First-principles data

Calculations on monoclinic Hf2TiPd2Ni2As4 (Pm) with DFT-r2SCAN yield a formation energy of -0.83 eV/atom.
Calculations on the (11-20) surface of SnGe3Se3Te (R3m) (8.1 Å film) with DFT-PBEsol yield a calculated smallest direct gap of 0.708 eV.
Calculations on trigonal SrAlSiH (P3m1) with r2SCAN+D3(BJ) yield a calculated band gap of 0.87 eV. In experiments on it, the optical gap is 0.63 eV (at an unstated temperature, by optical absorption).
With vdW-DF2, we obtain for a monoclinic Ni2Ge3O8(110) slab (C2/m) (slab thickness = 14.6 Å) a largest spin moment on one atom of 1.617 μB.
With PBEsol+DMFT, we obtain for a neutral Mo-site vacancy (v(Mo)) (site 2 of 2) in monoclinic Mo2VSe6 (Cm) (supercell size: 27 atoms) a largest lasting moment of a d shell in the paramagnet of 0.403 μB and a largest instantaneous moment of a d shell of 1.861 μB.
Calculations on CoAu3Al6 (P3m1) with MS2 yield a density of states within about 0.4 eV of the Fermi level of 0.239 states/eV per atom.
With r2SCAN0, we obtain for SrCaSn2Te4 (P2/m) a calculated band gap of 2.35 eV.
Calculations on a rhombohedral AcCuF6(11-20) slab (R-3m) (slab thickness = 10.7 Å) with DFT-r2SCAN yield a surface energy of 0.46 J/m2.
Calculations on a neutral Se antisite on the Au site (Se(Au)) in orthorhombic KNaAu2Se2 (Amm2) (supercell size: 24 atoms) with DFT-PBEsol yield a net spin moment of the cell of 0.912 μB and a largest spin moment on one atom of 0.178 μB.
With DFT-PBEsol, we obtain for Nb substituting for Zr in Zr2TiIr2In3 (Amm2) (1 in 6) a substitution energy of 1.10 eV.
With r2SCAN+D3(BJ), we obtain for a sheet of MgWO4 (C2/c) (1 layer) a calculated band gap of 4.56 eV. When MgWO4 (P2/c) is measured, the optical gap is 4.17 eV (at an unstated temperature, by ultraviolet–visible spectroscopy, on a sample made by solid-state reaction).
Calculations on the (001) surface of CoGe (Pnma) (6.0 Å film) with optB86b-vdW (remark: doubtful: it includes the strain energy of another functional's geometry) yield a surface energy of 2.02 J/m2.
Calculations on tetragonal HfVAu4 (P4/mmm) with PET-OMat-S (machine-learned potential) yield a lowest optical phonon at the zone centre (negative if imaginary) of 60.77 cm⁻¹.
With DFT-r2SCAN, we obtain for a neutral Fe-site vacancy (V(Fe)) (site 2 of 4) in monoclinic Fe5CoGe6 (P2/m) (vs. pure elements, 24 atoms/cell) (remark: doubtful: the cell may not be fully relaxed) a formation energy of 0.21 eV.
With DFT-PBEsol, we obtain for rhombohedral Ir8SiO15 (R3) (two solute atoms near each other) a density of states within about 0.4 eV of the Fermi level of 0.577 states/eV per atom.
With PET-MAD-S 1.6 (machine-learned potential), we obtain for C40 NbGe2 an elastic constant C44 of 118.7 GPa, a Poisson's ratio (Hill average) of 0.172, a longitudinal speed of sound in a polycrystal of 5.979 km/s, a transverse speed of sound in a polycrystal of 3.763 km/s and an elastic Debye temperature of 488.0 K.
With DFT-PBEsol, we obtain for rhombohedral Sc4RhPd2Ga (R-3m) a density of states within about 0.2 eV of the Fermi level of 0.570 states/eV per atom, a shear modulus (Hill average) of 39.56 GPa, a Young's modulus (Hill average) of 106.9 GPa, an elastic constant C11 of 179.2 GPa, an elastic constant C12 of 95.12 GPa and an elastic constant C13 of 83.43 GPa.
Calculations on Ge substituting for Al (site 2 of 4) in In3GaAl4P8 (P3m1) (1 in 12) with DFT (LDA) (remark: doubtful: it includes the strain energy of another functional's geometry) yield a substitution energy of 1.71 eV.
Calculations on Sb substituting for Se (site 2 of 3) in Ba6SSe5 (C2/m) (1 in 20) with DFT-PBEsol yield a net spin moment of the cell of 1 μB and a largest spin moment on one atom of 0.531 μB.
Calculations on Si replacing Se (Si(Se)) in tetradymite-type Bi2Te2Se (substitution level 1/7) with MS1 (remark: doubtful: it includes the strain energy of another functional's geometry) yield a substitution energy of 3.15 eV.
With MEAM (force field), we obtain for a rhombohedral Co2NiAl(11-20) slab (R3m) (slab thickness = 6.4 Å) a surface energy of 1.71 J/m2.
With EAM (force field), we obtain for FePd2Au (P4/mmm) a lowest optical phonon at the zone centre (negative if imaginary) of 85.12 cm⁻¹.
Calculations on tetragonal NiCo2O4 (I41/amd) with DFT-PBEsol yield a density of states within about 0.4 eV of the Fermi level of 0.619 states/eV per atom, a spin polarisation near the Fermi level of -55.25 % and a largest spin moment on one atom of 1.211 μB.
Calculations on C replacing As (C(As)) in trigonal Sr3As2 (P-3m1) (substitution level 1/12) with DFT-r2SCAN yield a net spin moment of the cell of 1.001 μB and a largest spin moment on one atom of 0.369 μB.